Computed values

Formula & Space group & System & Theory & Ratio of coherences' conductivity κ$_C$ to total lattice thermal conductivity at 300 K (Boltzmann equation, machine-learned force field) [%] & Relative weight of the four-phonon channel in the scattering of phonons that carry heat, from MLIP-based Boltzmann transport at 300 K [%] & Λ$_{50}$ at 300 K (phonon BTE, MLIP) [nm] & 300 K lattice thermal conductivity (LTC) along a from the Peierls–Boltzmann equation using a machine-learned potential [W m⁻¹ K⁻¹] & BTE-calculated LTC along the b axis at 300 K using a machine-learning force field (MLFF) [W m⁻¹ K⁻¹] & Phonon thermal conductivity along the c axis at 300 K from the BTE with an ML potential [W m⁻¹ K⁻¹] & expt. \\
\hline
copper aluminium ditelluride (CuAlTe$_2$) & I$\bar{4}$2d & temperature: 300 & Boltzmann equation in PET-MAD, on a structure that the potential relaxed and DFT didn't & 1.09 & 17.1 & 196.7 & 10.73 & 10.73 & 10.16 & thermal conductivity 0.032 W/(cm K) (chalcopyrite) \\
Mg$_2$InSbN$_4$ & Pmn2$_1$ & temperature: 300 & Boltzmann equation in PET-MAD, on a structure that the potential relaxed and DFT didn't & 0.25 & 3.7 & 324.5 & 59.54 & 37.34 & 47.68 & - \\
CdZn3Se4 & P-43m & temperature: 300 & Boltzmann equation in PET-MAD, on a structure that the potential relaxed and DFT didn't & 1.74 & 17.4 & 104.2 & 8.59 & 8.59 & 8.59 & - \\
MgMoTeO6 & P21212 & temperature: 300 & Boltzmann equation in PET-MAD, on a structure that the potential relaxed and DFT didn't & 14.00 & 11.0 & 15.4 & 3.20 & 3.81 & 1.01 & - \\
LiTiV3O10 & Pm & temperature: 300, grain: 50 & Boltzmann equation in PET-MAD, on a structure that the potential relaxed and DFT didn't & 21.48 & 16.6 & 4.9 & 2.05 & 4.24 & 1.28 & - \\
rhombohedral perovskite lanthanum aluminium oxide & - & temperature: 300 & Boltzmann equation in PET-MAD, on a structure that the potential relaxed and DFT didn't & 6.88 & 7.4 & 5.4 & 11.65 & 11.65 & 13.12 & thermal conductivity 11.5 W/(m K) (295 K, dc heated bar) \\
IrSb2 & P21/c & temperature: 300 & Boltzmann equation in PET-MAD, on a structure that the potential relaxed and DFT didn't & 0.57 & 3.3 & 83.7 & 13.85 & 16.22 & 15.13 & - \\
Zn$_2$SiS$_4$ & I$\bar{4}$2m & temperature: 300 & Boltzmann equation in PET-MAD, on a structure that the potential relaxed and DFT didn't & 0.70 & 9.3 & 156.1 & 11.21 & 11.21 & 15.54 & - \\